{"compound": "trigonal LiSb2GaSe5", "space_group": "P3m1, trigonal", "method": "PBE+D3(BJ)", "volume [Å³/atom]": 22.8}
{"compound": "orthorhombic Y2CoO4", "space_group": "Cmce, orthorhombic", "method": "PBE+U", "lattice constant a [Å]": 5.312, "lattice constant b [Å]": 11.72, "lattice constant c [Å]": 5.661}
{"compound": "rhombohedral GaInO3", "space_group": "R3, rhombohedral", "method": "PET-MAD-S 1.6 (machine-learned potential)", "volume [Å³/atom]": 11.5, "measured": "GaInO3 (P63/mmc): volume 11.42 Å³/atom (diffraction)"}
{"compound": "In3P2As", "space_group": "P3m1", "method": "GFN1-xTB (tight binding)", "shear modulus (Hill average) [GPa]": 20.83, "Young's modulus (Hill average) [GPa]": 56.22, "elastic constant C11 [GPa]": 94.46, "elastic constant C12 [GPa]": 48.62, "elastic constant C13 [GPa]": 43.34, "elastic constant C33 [GPa]": 101.6}